Simulation summary

1. CaC2-type BaO2: PBE lattice parameter along the a axis 3.835 Å, cell parameter along the c axis 6.918 Å, D_calc 5.527 g/cm^3, mean distance to the closest neighbouring atom 1.903 Å, shortest O–X distance (X in the first shell) 1.499 Å, distance from O to its farthest first-shell neighbor 1.499 Å; vs experiment: a = 3.802, c = 6.779 Å (diffraction), density 5.43 g/cm³ (tetragonal)